Computed values

According to PBE, chalcopyrite CuInS2 [I-42d] (-1% biaxial strain in the (001) plane) has an E(ε) − E(0) of 1.077 meV atom⁻¹ and a ⟨σ∥⟩ (tension positive) of -0.688 GPa.
According to PBE, TiZrC2 [P4/mmm] has an E_f of -0.82 eV/atom.
At the PBE level, Ho2TbCo9Sn6 [P-62m] shows a volume of 17.2 Å3/atom.
According to optB86b-vdW, LaPt2Si [R-3m] has a N(E) within ~0.2 eV of EF of 0.448 states/eV per atom and an average vF of 6.186 10⁵ m/s.
At the r2SCAN level, SnHfSiO6 [P1] (remark: doubtful: it includes the strain energy of another functional's geometry) shows an E_f of -2.74 eV/atom.
At the PET-MAD-S 1.6 (machine-learned potential) level, BaMg4La [F-43m] shows a bulk elastic modulus of 31 GPa.
At the r2SCAN level, ZnNiSb2 [P-3m1] shows a N(E) within ~0.2 eV of EF of 0.392 states/eV per atom and an average vF of 5.914 10⁵ m/s.
At the CHGNet 0.3.0 (machine-learned potential) level, a free-standing 2D crystal of MoTe2 (ε_biax = +1% in plane) (remark: without LO-TO splitting) shows a top zone-centre optical mode of 258 cm⁻¹.
According to PBEsol, CdS [P63mc] has an effective mass of electrons of 0.11 mₑ. When CdS (phase not stated) is measured, the electron mass is 0.21 m_e (weighted average over directions).
According to LDA, ordered ZnSe0.5Te0.5 [R3m] ((0001) biaxial strain, ε = +1%) has a computed lowest direct band-gap energy E_dir of 0.547 eV. Measurements on unstrained ZnSe0.5Te0.5 (alloy, F-43m) find a band gap of 2.12 eV.
According to MACE-MPA-0 (machine-learned potential), CsV2P2 [I4/mmm] (remark: without LO-TO splitting) has a top zone-centre optical mode of 348 cm⁻¹.
At the PBE level, ordered In0.25Ga0.75N [Amm2] ((010) biaxial strain, ε = -1%) shows a computed lowest direct band-gap energy E_dir of 0.668 eV. In the lab, In0.25Ga0.75N (alloy, wurtzite, P63mc) shows a band gap of 2.71 eV (film, spectroscopic ellipsometry).
At the MACE-MPA-0 (machine-learned potential) level, Al4PAs3 [R3m] shows an elastic stiffness coefficient c44 of 32.71 GPa.
According to PBE, ordered ScTa0.5Nb0.5N2 [P3m1] ((11-20) biaxial strain, ε = +1.2%) has a strain perpendicular to the (11-20) plane of -0.663 %.
At the CHGNet 0.3.0 (machine-learned potential) level, HfTaSi [Amm2] (+1.5% [010] uniaxial strain) shows an E(ε) − E(0) of 0.933 meV atom⁻¹ and a uniaxial stress σ (positive in tension) of 1.122 GPa.
According to HSE06@PBE, ordered MoSSe0.5Te0.5 [P3m1] ((0001) biaxial strain, ε = +1.5%) has a computed energy band gap of 0.85 eV.
At the r2SCAN level, ordered Ba0.5Sr0.5TiO3 [Amm2] ((001) biaxial strain, ε = +2.4%) (remark: without LO-TO splitting) shows a top zone-centre optical mode of 654 cm⁻¹.
According to r2SCAN, ordered In0.5Ga0.5P [R-3m] has a N(E) within ~0.2 eV of EF of 0.523 states/eV per atom and an average vF of 6.734 10⁵ m/s.
At the r2SCAN level, NaLiSiH6 [F-43m] (+1% [111] uniaxial strain) (remark: without LO-TO splitting) shows a top zone-centre optical mode of 1981 cm⁻¹.
According to PBE, CuAu-ordered Al0.5Ga0.5N (remark: without LO-TO splitting) has a top zone-centre optical mode of 671 cm⁻¹.
According to HSE06, MoO3-II [P21/m] has a computed energy band gap of 3.08 eV. In experiments on MoO3 (Pnma), the band gap is 2.9 eV (direct).
According to PBEsol, Au6CSi2 [P-62m] has a volume of 16.3 Å3/atom.
At the PET-OMat-S (machine-learned potential) level, Al2GaP2As [Cm] shows a volume of 21.8 Å3/atom.
According to PBEsol, ordered Cd0.5Zn0.5S0.5Se0.5 [Pmm2] has a computed lowest direct band-gap energy E_dir of 0.910 eV. When Cd0.5Zn0.5S0.5Se0.5 (wurtzite, P63mc) is measured, the band gap is 2.45 eV (film, 300 K, optical transmission).